Simulation summary

Crystal & Space group & System & expt. & Method & Remark & Result \\
\hline
MgZn2S2Te & Imm2, no. 44 & uniaxial strain ε = -0.8% along [100] & - & DFT-PBEsol & - & calculated E_gap 0.96 eV \\
CsSrGaCl6 & P312, no. 149 & - & - & DFT-PBEsol & - & arithmetic mean of the Voigt and Reuss shear moduli 4.73 GPa; E_VRH 12.77 GPa; elastic stiffness c11 26.58 GPa; elastic stiffness c12 17.48 GPa; elastic stiffness c13 9.67 GPa \\
TiCu2Al & Fm-3m & +1.5% uniaxial strain along [110] & - & EAM (force field) & - & total energy per atom referenced to zero strain -0.650 meV/atom; stress along the uniaxial loading direction (positive for tension) -0.544 GPa \\
Cs2AuScH6 & Cm, no. 8 & - & - & DFT-PBEsol & - & heat of formation -0.26 eV/atom \\
K2GaAlO4 & P2/m, no. 10 & - & - & r2SCAN+rVV10 & doubtful & directionally averaged hole effective mass (harmonic mean) 1.402 m₀ \\
K4AgCl5 & R-3m, no. 166 & - & - & DFT-HSE06 & - & calculated smallest valence-to-conduction band gap at the same k-point 4.447 eV; elastic stiffness c11 23.94 GPa; elastic stiffness c12 23.35 GPa; elastic stiffness c13 15.63 GPa; elastic stiffness c33 30.71 GPa; elastic stiffness c44 9.92 GPa \\
NaIn2Br3 & Immm, no. 71 & - & - & DFT-r2SCAN & - & heat of formation -1.16 eV/atom \\
Ag4H3F & I4/mmm & - & - & DFT-HSE06 & - & lowest zone-centre optic mode frequency (negative when imaginary) -447.1 cm^-1 \\
CsK3H4 & I4/mmm & at 1.5 GPa & - & TASK & - & calculated E_gap 4.82 eV \\
Rh3PtGa2 & P2/m, no. 10 & +3% (001) biaxial strain & - & DFT-HSE06 & - & mean density of states in a window of roughly ±0.2 eV centred on EF 0.502 states/eV per atom; total energy per atom referenced to zero strain 26.16 meV/atom; average in-plane normal stress (+ tensile, − compressive) 9.067 GPa \\
β-molybdenum monoboride & Cmcm, no. 63 & -1.6% (001) biaxial strain & unstrained MoB (I41/amd): volume = 10.23 Å³/atom (diffraction) & DFT-HSE06 & - & volume 9.9 Å3/atom \\
ZrZnAl2 & P4/mmm, no. 123 & - & - & DFT-PBEsol & - & room-temperature resistivity 6.4 μΩ-cm \\
AgInTe2 & P-4m2 & - & AgInTe2 (I-42d): highest zone-centre phonon = 168 cm⁻¹ (far-infrared reflectivity) & PET-OMAD-S (machine-learned potential) & without LO-TO splitting & highest Γ-point phonon frequency 173 cm^-1 \\
InGa3AlSb5 & Imm2, no. 44 & - & - & DFT-PBEsol & doubtful: the gap is so narrow that the bands may be crossed or inverted & calculated smallest valence-to-conduction band gap at the same k-point 0.053 eV \\
Hf3Pd3Cu2AuIn3 & Imm2 & - & - & DFT-r2SCAN & - & volume 17.3 Å3/atom \\
2H-tungsten(IV) selenide & - & +1.5% (0001) biaxial strain & unstrained WSe2 (P63/mmc): highest zone-centre phonon = 310 cm⁻¹ (resonant Raman scattering) & rev-vdW-DF2 & without LO-TO splitting & highest Γ-point phonon frequency 296 cm^-1 \\
rock-salt gallium mononitride & - & - & GaN (P63mc): thermal conductivity = 2.3 W/(cm K) (bulk) & DFT-PBEsol & doubtful: two programs disagree under PBEsol & orientation-averaged phonon thermal conductivity at 300 K 8.946 W/mK; average κL at 300 K (isotopically pure) 8.994 W/mK \\
Sr8RuIr3 & Pm-3m, no. 221 & uniaxial strain ε = -1% along [111] & - & DFT-r2SCAN & - & calculated E_gap 0.00 eV \\
TaPt & P4/nmm, no. 129 & - & - & DFT-r2SCAN & - & volume 16.7 Å3/atom \\
Ga2Al5P4Sb3 & R3m, no. 160 & - & - & DFT-PBEsol & - & arithmetic mean of the Voigt and Reuss shear moduli 35.65 GPa; E_VRH 90.82 GPa; elastic stiffness c11 118.2 GPa; elastic stiffness c12 43.95 GPa; elastic stiffness c13 35.28 GPa; elastic stiffness c33 137.1 GPa \\
GaAl2N3 & Imm2 & on the lattice of ScAl2N3 & - & DFT-r2SCAN & - & mean distance to the closest neighbouring atom 1.950 Å; ⟨dNN⟩ (Ga site, 4-fold coordination) 2.006 Å \\
Hf2TiO6 & C2/m, no. 12 & - & - & DFT-r2SCAN & - & volume 13.5 Å3/atom \\
LaGaSi2 & P-3m1, no. 164 & - & - & DFT-PBEsol & - & B0 80 GPa \\
CuAlSe2 (copper aluminum selenide) & P42/m, no. 84 & - & - & WC & - & lowest zone-centre optic mode frequency (negative when imaginary) 35.71 cm^-1 \\